In experiments on SbNbO4 (Pna21), a = 5.557, b = 4.932, c = 11.795 Å (diffraction, on the paper's own axes) and the density is 5.68 g/cm³ (stibiocolumbite). Within r²SCAN, SbNbO<sub>4</sub> (No. 33) is found to have an a-axis length of 5.565 angstrom, a lattice parameter b of 4.937 angstrom, a lattice constant c of 11.91 angstrom, a calculated density of 5.657 g/cm^3, a mean nearest-neighbour (NN) spacing of 1.921 angstrom and a d<sub>min</sub>(Sb–first shell) of 2.016 angstrom.
Within GGA-PBE, lanthanum yttrium aluminum oxide (LaYAl<sub>2</sub>O<sub>6</sub>) (No. 121) (under biaxial strain of -3% in the (001) plane) is found to have an a-axis length of 5.166 angstrom, a lattice constant c of 7.800 angstrom, a calculated density of 6.027 g/cm^3, a mean nearest-neighbour (NN) spacing of 1.997 angstrom, a d<sub>min</sub>(O–first shell) of 1.871 angstrom and a longest O bond length in the first coordination shell of 1.950 angstrom.
Within GGA-PBEsol, ordered PbSe<sub>0.5</sub>Te<sub>0.5</sub> (No. 12) (ordered R-3m structure) is found to have an a-axis length of 23.04 angstrom, a lattice parameter b of 4.435 angstrom, a lattice constant c of 7.678 angstrom, a calculated density of 8.363 g/cm^3 and a mean nearest-neighbour (NN) spacing of 3.102 angstrom.
Within GGA-PBE, Zn3InGaO6 (R3m) is found to have an a-axis length of 3.339 angstrom, a lattice constant c of 42.05 angstrom, a calculated density of 5.849 g/cm^3, a mean nearest-neighbour (NN) spacing of 2.003 angstrom, a d<sub>min</sub>(O–first shell) of 1.928 angstrom and a longest O bond length in the first coordination shell of 2.219 angstrom.
Within GGA-PBE, vanadium niobium tantalum carbide (VNb<sub>2</sub>TaC<sub>4</sub>) (No. 160) (under uniaxial strain of +1% in the [0001] direction) is found to have an a-axis length of 3.117 angstrom, a lattice constant c of 30.68 angstrom, a calculated density of 8.986 g/cm^3, a mean nearest-neighbour (NN) spacing of 2.195 angstrom, a d<sub>min</sub>(V–first shell) of 2.138 angstrom and a longest V bond length in the first coordination shell of 2.158 angstrom.
GaBP<sub>2</sub> (No. 156) was studied in GGA-PBEsol, where its a-axis length equals 3.488 angstrom, its lattice constant c equals 5.911 angstrom, its calculated density equals 3.799 g/cm^3 and its mean nearest-neighbour (NN) spacing equals 2.075 angstrom.
Within GGA-PBEsol, cesium lanthanum chloride (CsLaCl<sub>4</sub>) (No. 166) (pressurized to 1.5 GPa) is found to have an a-axis length of 4.955 angstrom, a lattice constant c of 26.08 angstrom, a calculated density of 3.716 g/cm^3, a mean nearest-neighbour (NN) spacing of 2.888 angstrom, a d<sub>min</sub>(Cs–first shell) of 3.294 angstrom and a longest Cs bond length in the first coordination shell of 3.638 angstrom.
cubic perovskite cesium magnesium fluoride was studied in GGA-PBEsol, where its a-axis length equals 4.174 angstrom, its calculated density equals 4.892 g/cm^3 and its mean nearest-neighbour (NN) spacing equals 2.260 angstrom.
Experiment gives unstrained MgO (periclase, Fm-3m) a density of 3.6 g/cm³ (298 K). Within GGA-PBEsol, B4 magnesium oxide (under biaxial strain of +1.5% in the (11-20) plane) is found to have an a-axis length of 3.326 angstrom, a lattice constant c of 5.091 angstrom, a calculated density of 2.786 g/cm^3, a mean nearest-neighbour (NN) spacing of 1.981 angstrom, a d<sub>min</sub>(Mg–first shell) of 1.981 angstrom and a longest Mg bond length in the first coordination shell of 1.999 angstrom.
intermetallic FePt<sub>2</sub>Ni<sub>3</sub> (No. 123) (under biaxial strain of +1% in the (001) plane) was studied in GGA-PBEsol, where its a-axis length equals 2.661 angstrom, its lattice constant c equals 10.44 angstrom, its calculated density equals 13.98 g/cm^3, its mean nearest-neighbour (NN) spacing equals 2.530 angstrom, its d<sub>min</sub>(Pt–first shell) equals 2.598 angstrom and its longest Pt bond length in the first coordination shell equals 2.661 angstrom.
Within PBE+D3(BJ), ordered W<sub>0.5</sub>Mo<sub>0.5</sub>PBr (No. 187) (pressurized to 4 GPa) is found to have an a-axis length of 3.149 angstrom, a lattice constant c of 11.95 angstrom, a calculated density of 8.112 g/cm^3, a mean nearest-neighbour (NN) spacing of 2.522 angstrom, a d<sub>min</sub>(Br–first shell) of 2.611 angstrom and a longest Br bond length in the first coordination shell of 2.611 angstrom.
Within GGA-PBE, K4P3Br3 (Cm) (remark: doubtful) is found to have an a-axis length of 11.63 angstrom.
A free-standing 2D crystal of molybdenum disulfide (MoS<sub>2</sub>) was studied in GGA-PBE, where its a-axis length equals 3.183 angstrom, its mean nearest-neighbour (NN) spacing equals 2.412 angstrom and its thickness between the outermost atoms equals 3.125 angstrom.
Within r2SCAN+rVV10, gold dioxide (AuO<sub>2</sub>) (No. 69) (under biaxial strain of +3% in the (001) plane) is found to have an a-axis length of 3.121 angstrom, a lattice parameter b of 6.714 angstrom, a lattice constant c of 9.195 angstrom, a calculated density of 7.892 g/cm^3, a mean nearest-neighbour (NN) spacing of 1.975 angstrom and a d<sub>min</sub>(O–first shell) of 1.975 angstrom.
Within GGA-PBE, ordered Sn<sub>0.25</sub>Ge<sub>0.75</sub>O<sub>2</sub> (No. 65) is found to have an a-axis length of 6.419 angstrom, a lattice parameter b of 6.513 angstrom, a lattice constant c of 5.999 angstrom, a calculated density of 6.152 g/cm^3 and a mean nearest-neighbour (NN) spacing of 1.928 angstrom.
ordered In<sub>0.25</sub>Ga<sub>0.75</sub>Se (No. 8) (under biaxial strain of -1.6% in the (100) plane) was studied in r2SCAN+D3(BJ), where its a-axis length equals 16.63 angstrom, its lattice parameter b equals 3.754 angstrom, its lattice constant c equals 6.517 angstrom, its calculated density equals 5.271 g/cm^3, its mean nearest-neighbour (NN) spacing equals 2.460 angstrom and its d<sub>min</sub>(Ga–first shell) equals 2.429 angstrom.